First-principles data

MoCr4Al intermetallic (F-43m), +1.5% [110] uniaxial strain / PBEsol+DMFT / calculated VBM–CBM gap: 0.0 eV
LaCoO3 (lanthanum cobaltite) (Imma) / DFT-PBEsol / mean atomic volume: 11 Å³ per atom [measured: LaCoO3 (Pm-3m): volume 11.15 Å³/atom (diffraction)]
Fe3Ag5CoNi (Pm) / DFT-PBEsol / density of electronic states g(E) within roughly 0.2 eV on either side of the Fermi level: 0.874 states/eV per atom / spin polarization around the Fermi energy: -68.12 % / maximum local spin moment: 2.835 Bohr magnetons
C6H16O14 (P-1), at a pressure of 8 GPa / r2SCAN+D3(BJ) / calculated direct band gap: 6.435 eV
FePdSb (P4/nmm) / DFT-PBEsol / E_form: -0.2 eV atom⁻¹
Mn4SnC2As (P-6m2), lattice parameters set to Mn4GeC2As values / DFT-PBEsol / density of electronic states g(E) within roughly 0.2 eV on either side of the Fermi level: 0.623 states/eV per atom / spin polarization around the Fermi energy: -23.81 % / maximum local spin moment: 1.809 Bohr magnetons / MAE per atom (> 0 for easy axis): -0.022 meV per atom / uniaxial magnetocrystalline anisotropy constant Ku (positive for easy axis): -0.325 MJ/m³ / mL (most magnetic element): 0.004 Bohr magnetons
LaNi2B2C (lanthanum nickel borocarbide) (I4/mmm), lattice parameters set to UNi2B2C values / DFT-PBEsol / mean NN distance: 1.841 Å / average nearest-neighbor distance at the 4-coordinate La site: 2.437 Å
GaAlBP3 (Cm) / SCAN / mean atomic volume: 17 Å³ per atom
niobium tungsten titanium carbide (Nb3WTi2C6) (P-3m1) / DFT-PBEsol / E_form: -0.6 eV atom⁻¹
HfReSe3Te (Pm) / optB88-vdW / density of electronic states g(E) within roughly 0.4 eV on either side of the Fermi level: 0.627 states/eV per atom
ordered Cd0.25Hg0.75Te (I-42m), +1% biaxial strain parallel to (100) / Stillinger-Weber (force field) / strain energy: 1.071 meV per atom / average in-plane stress (tensile positive): 0.505 GPa
BC8 silicon / DFT-r2SCAN / mean atomic volume: 18 Å³ per atom [measured: volume 18.26 Å³/atom (diffraction)]